Fe3B [#62] / HISS / calculated band-gap energy: 0.00 eV
V3Cr2C2N3 [#160] / rSCAN / magnetic moment: 0.68 μB/atom
BiNbO4 [C2/c] / r²SCAN / atomic volume: 13.2 Å³/atom [observed: BiNbO4 (P-1): volume = 13.55 Å³/atom (diffraction)]
CaNi2O3 [#71] / PBEsol+DMFT / calculated band-gap energy: 4.24 eV
VZnCd2 [#123] / PBEsol+DMFT / largest paramagnetic-state d-shell local moment at long times: 3.430 μ_B / largest instantaneous d-electron local moment: 3.687 μ_B
ordered Ga0.75Al0.25P0.5Sb0.25As0.25 [#1], pressure: 2 GPa / HSE06 / unit cell dimension a: 7.641 Å / b lattice parameter: 7.652 Å / lattice parameter c: 7.953 Å / crystal density: 4.595 g/cm³ / avg. NN distance rNN: 2.390 Å / shortest center-to-vertex distance in the P coordination polyhedron: 2.338 Å
Pd8Sn3Pb [#6], ε_[100] = -3%, uniaxial / r²SCAN / atomic volume: 17.0 Å³/atom
Cr3Pd [#223], keeping the V3Pd lattice / AM05 / magnetic moment: 0.00 μB/atom
RhLiZnGa [#6], ε_[001] = +2.25%, uniaxial / r²SCAN (remark: doubtful: the cell may not be fully relaxed) / longest Rh bond length in the first coordination shell: 3.273 Å
NbAs [I41md] / SevenNet-l3i5 (machine-learned potential) / bulk elastic modulus: 178 GPa [observed: bulk modulus = 179.6 GPa (tetragonal, powder, 300 K, high-pressure XRD)]
TbCo4Au [F-43m] / PET-OMat-S (machine-learned potential) / atomic volume: 14.4 Å³/atom
AlB2-type VB2, (0001) plane strained biaxially by -0.8% / PBEsol / density of states N(E) averaged over approximately EF ± 0.2 eV: 0.395 states/eV per atom / average band velocity magnitude at EF: 5.025 10⁵ m/s / E_strain: 2.320 meV/atom / mean in-plane normal stress in the tension-positive convention: -6.306 GPa
LaCN2Cl [P21/m], -2.4% biaxial strain in the (001) plane / PBEsol (remark: doubtful) / hole effective mass mh* harmonically averaged over directions: 0.881 m_e
rock-salt ZnPo / LDA (remark: doubtful: it includes the strain energy of another functional's geometry) / energy difference ΔE with respect to the zincblende phase: 165.1 meV/atom
CSe2 [#33] / rVV10 / atomic volume: 28.8 Å³/atom
Cu2SrSnSe4 [#121] / TPSSh / atomic volume: 24.8 Å³/atom
Y3CoZn2 [#123] / r²SCAN / magnetic moment: 0.09 μB/atom
VSe2 [#160] / PBEsol+DMFT / largest paramagnetic-state d-shell local moment at long times: 0.583 μ_B / largest instantaneous d-electron local moment: 1.920 μ_B / quasi-particle mass in units of the bare band mass: 1.550
SrMgSi [#62] / r²SCAN / ΔEf: -0.46 eV per atom
Mn6Bi2P [#189], spin polarization neglected / r²SCAN / atomic volume: 14.4 Å³/atom
MgGa2Te4 [#97], pressure: 2 GPa / PBEsol / reflectance at 589 nm: 47.74 % / real refractive index (589 nm): 4.631 / imaginary part of the refractive index at 589 nm: 1.932 / real refractive index (193 nm): 1.176 / imaginary part of the refractive index at 193 nm: 2.314
C12H8Br2CuN4 [P-1] / rVV10 / atomic volume: 11.9 Å³/atom [observed: volume = 12.29 Å³/atom (298 K, diffraction)]
GaS [#166], +2.4% strain along the [11-20] axis, no transverse cell relaxation / HSE06+D3 / avg. NN distance rNN: 2.332 Å / shortest center-to-vertex distance in the S coordination polyhedron: 2.332 Å / longest S bond length in the first coordination shell: 2.348 Å
YTaO4 [Cmc21], -1.5% uniaxial strain along [001] / PBEsol / atomic volume: 12.9 Å³/atom [observed: unstrained YTaO4 (P2/c): volume = 12.25 Å³/atom (diffraction)]